Calculated properties

MACE-MPA-0 (machine-learned potential) predicts that NiSnF6 [R-3, #148] (-3% uniaxial strain along [0001], other dimensions held) has a wavenumber of the lowest-lying optical phonon at the Brillouin zone centre (negative if imaginary) of 129.8 cm-1. r2SCAN+D3(BJ) predicts that zircon-type hafnium silicate (+3% biaxial strain in the (001) plane) has a wavenumber of the lowest-lying optical phonon at the Brillouin zone centre (negative if imaginary) of 156.0 cm-1, an ε∞ (isotropic average) of 3.679, an orientationally averaged refractive index in the long-wavelength limit of 1.918 and a double refraction (ne − no) of 0.070. Experimentally, unstrained HfSiO4 (phase not stated) has an electronic permittivity of 3.8. r2SCAN predicts that delafossite CuAlO2 [R-3m] (+3% biaxial strain in the (10-10) plane) has a wavenumber of the lowest-lying optical phonon at the Brillouin zone centre (negative if imaginary) of 159.0 cm-1, an ε∞ (isotropic average) of 5.246 and an orientationally averaged refractive index in the long-wavelength limit of 2.290. As measured, unstrained CuAlO2 (R-3m) has an electronic permittivity of 3.6 (single crystal, along c, refractive index from interference fringes). GFN1-xTB (tight binding) predicts that GeSi6C [P3m1, #156] has a wavenumber of the lowest-lying optical phonon at the Brillouin zone centre (negative if imaginary) of 30.50 cm-1.